Experiment gives EuIrGe3 (I4mm) a = 4.43, c = 10.041 Å (tetragonal BaNiSn3-type, powder XRD). With vdW-DF-cx, we obtain for EuIrGe3 [I4mm] a unit cell dimension a of 4.401 Å and a c-axis lattice parameter of 10.001 Å. When CoGa3 (P42/mnm) is measured, a = 6.26, c = 6.48 Å (CoGa3 type, tP16). With DFT (LDA), we obtain for CoGa3 [P42/mnm] a unit cell dimension a of 6.102 Å and a c-axis lattice parameter of 6.294 Å. Experimentally, YAsO4 (I41/amd) has a = 7.039, c = 6.272 Å (chernovite, single crystal). With PBE+D3, we obtain for zircon-type yttrium orthoarsenate [I41/amd] a unit cell dimension a of 7.083 Å and a c-axis lattice parameter of 6.325 Å. Measurements on Y2O3 (Ia-3) find a = 10.582 Å (diffraction). Calculations on cubic yttrium sesquioxide [Ia-3] with LAK yield a unit cell dimension a of 10.699 Å. As measured, MgO (Fm-3m) has a = 4.21 Å (powder, X-ray diffraction). With r2SCAN+rVV10, we obtain for MgO [Fm-3m] a unit cell dimension a of 4.195 Å. Experimentally, ErSi (Cmcm) has a = 4.195, b = 10.353, c = 3.779 Å (diffraction, on the paper's own axes). With B3LYP, we obtain for ErSi [Cmcm] a unit cell dimension a of 4.268 Å, a b-axis lattice constant of 10.500 Å and a c-axis lattice parameter of 3.813 Å. Measurements on KNb3O8 (Cmcm) find a = 3.799, b = 21.16, c = 8.903 Å (diffraction, on the paper's own axes). With DFT-HSE06, we obtain for potassium triniobate (KNb3O8) [Cmcm] a unit cell dimension a of 3.783 Å, a b-axis lattice constant of 21.479 Å and a c-axis lattice parameter of 8.971 Å. As measured, Ba4Ge3S9Cl2 (P63) has a = 9.82, c = 12.054 Å (hexagonal). Calculations on Ba4Ge3S9Cl2 [P63] with BLYP yield a unit cell dimension a of 10.272 Å and a c-axis lattice parameter of 12.437 Å. When SiAs2 (Pa-3) is measured, a = 6.023 Å (diffraction). With DFT-PBEsol, we obtain for pyrite-type silicon diarsenide a unit cell dimension a of 6.023 Å. In experiments on YRh2 (Fd-3m), a = 7.488 Å (C15 Cu2Mg type). Calculations on C15 YRh2 with DFT-PBEsol yield a unit cell dimension a of 7.442 Å. In the lab, LiB3O5 (Pna21) shows a = 8.511, b = 7.411, c = 5.173 Å (298 K, diffraction, on the paper's own axes). With DFT-PBEsol, we obtain for LBO (LBO) a unit cell dimension a of 8.386 Å, a b-axis lattice constant of 7.353 Å and a c-axis lattice parameter of 5.221 Å. As measured, GdIr2 (Fd-3m) has a = 7.55 Å (C15 Cu2Mg type). Calculations on GdIr2 [Fd-3m] with HSE06+D3 yield a unit cell dimension a of 7.448 Å. In experiments on La2ZrS5 (Pnma), a = 11.478, b = 8.201, c = 7.38 Å (100 K, diffraction, on the paper's own axes). With LAK, we obtain for La2ZrS5 [Pnma] a unit cell dimension a of 11.872 Å, a b-axis lattice constant of 8.243 Å and a c-axis lattice parameter of 7.574 Å. With DFT-PBEsol, we obtain for NaSmP2S6 [P21/c] a unit cell dimension a of 11.589 Å, a b-axis lattice constant of 7.301 Å, a c-axis lattice parameter of 10.954 Å and a crystallographic angle β of 112.00 °. When BeO (P63mc) is measured, a = 2.698, c = 4.377 Å (alpha, 298 K). With HSE06+D3, we obtain for wurtzite BeO [P63mc] a unit cell dimension a of 2.666 Å and a c-axis lattice parameter of 4.327 Å. Calculations on molybdenum(III) sulfide (Mo2S3) [P21/m] with r2SCAN-L yield a unit cell dimension a of 6.148 Å, a b-axis lattice constant of 3.217 Å, a c-axis lattice parameter of 8.724 Å and a crystallographic angle β of 102.59 °. Measurements on GdRh2 (Fd-3m) find a = 7.525 Å (MgCu2 type). With vdW-DF-cx, we obtain for GdRh2 [Fd-3m] a unit cell dimension a of 7.475 Å. Measurements on Na2O2 (P-62m) find a = 6.22, c = 4.47 Å. With vdW-DF3-opt2, we obtain for disodium peroxide (Na2O2) [P-62m] a unit cell dimension a of 6.192 Å and a c-axis lattice parameter of 4.447 Å. Experimentally, PrFe4P12 (Im-3) has a = 7.815 Å (X-ray diffraction). Calculations on PrFe4P12 [Im-3] with DFT-HSE06 yield a unit cell dimension a of 7.751 Å. When Na2In2GeS6 (Cc) is measured, a = 12.165, b = 7.821, c = 12.236 Å (single crystal, 293 K, single-crystal X-ray diffraction, on the paper's own axes). With DFT-PBE, we obtain for Na2In2GeS6 [Cc] a unit cell dimension a of 12.282 Å, a b-axis lattice constant of 8.050 Å and a c-axis lattice parameter of 12.547 Å. In the lab, Cu2Sb (P4/nmm) shows a = 4 Å (tP6). Calculations on Cu2Sb [P4/nmm] with r2SCAN-L yield a unit cell dimension a of 4.020 Å and a c-axis lattice parameter of 6.116 Å. In the lab, CoCr2O4 (Fd-3m) shows a = 8.34 Å (H1_1 (spinel type), diffraction). Calculations on cobalt(II) chromite spinel with r2SCAN0 yield a unit cell dimension a of 8.305 Å. Experimentally, LuPO4 (I41/amd) has a = 6.792, c = 5.955 Å (zircon). Calculations on zircon-type lutetium(III) phosphate [I41/amd] with BEEF-vdW yield a unit cell dimension a of 6.899 Å and a c-axis lattice parameter of 6.017 Å. In the lab, CrTe2 (P-3m1) shows a = 3.79, c = 6.1 Å (1T, quoted from earlier experiment). With r2SCAN+D4, we obtain for 1T-CrTe2 [P-3m1] a unit cell dimension a of 3.840 Å and a c-axis lattice parameter of 6.127 Å.